Formula, Space group, System, Functional, Remark, Result, measured
KYO2, P63/mmc, -, HISS+SOC, -, calculated band-gap energy 6.54 eV, -
Sc₃Sb₂Te, "P3̄m1, trigonal", -, LDA, -, E_form -1.16 eV per atom, -
Cs₂Na₂CdP₂, "R3̄m, rhombohedral", -, r²SCAN, -, cell volume per atom 36.2 Å³ per atom, -
pyrite-type PtBi2, Pa-3, -, PET-OMAD-S (machine-learned potential), -, polycrystalline longitudinal sound velocity 3.043 km/s; transverse elastic wave velocity in the polycrystal 1.427 km/s; Debye temperature derived from elastic moduli 163.0 K, "Debye temperature = 199 K (cubic beta phase, single crystal, calorimetric, relaxation calorimetry)"
Hf₄SeS, "P6̄m2, hexagonal", -, PBEsol, -, cell volume per atom 19.6 Å³ per atom, -
AlIn₂As₃, "P6₃22, hexagonal", -, MS1, -, average DOS within approximately ±0.4 eV of the Fermi level 0.381 states/eV per atom; alloy formation enthalpy from the P63/mmc parent compounds AlAs and InAs 57.95 meV atom⁻¹, -
Co₂Al₂Ge, "P3̄m1, trigonal", -, TM, -, E_form -0.41 eV per atom, -
Sr₃VPO₈, "R3m, rhombohedral", at 2.5 GPa, PBE0, -, cell volume per atom 13.1 Å³ per atom, -
Sc4Se3SCl4, Fmm2, -2% biaxial strain in the (001) plane, HSE06+D3(BJ), -, softest optical mode frequency at q = 0 (negative if unstable) 81.33 1/cm, -
ScInO₃, "Pna2₁, orthorhombic", -, r²SCAN, -, maximum phonon frequency at Γ (simulation cell) 631.1 1/cm, -
PtSeS, P3m1, -, r2SCAN+D3(BJ), -, calculated band-gap energy 0.21 eV, -
Nb5TiCN5, P3m1, -, HSE06, -, calculated band-gap energy 0.00 eV, -
YSc₃In₂N₆, "P2/m, monoclinic", -, PBEsol, without LO-TO splitting, maximum zone-center phonon frequency (no LO-TO splitting) 609 1/cm, -
VCr3B2, Fmm2, -, rVV10, -, calculated band-gap energy 0.00 eV, -
In2SnSe, I-42d, -, PBEsol, -, E_form -0.17 eV per atom, -
Mg₂Zn₅O₇, "R3m, rhombohedral", -, r²SCAN, -, "softest optical mode frequency at q = 0 (negative if unstable) 46.70 1/cm; average lattice thermal conductivity at room temperature 31.11 W m-1 K-1; lattice contribution to the thermal conductivity normal to the c axis at room temperature 35.19 W m-1 K-1; κL,c(300 K) 22.96 W m-1 K-1; orientation-averaged phonon thermal conductivity at room temperature for isotopically pure material 33.77 W m-1 K-1", -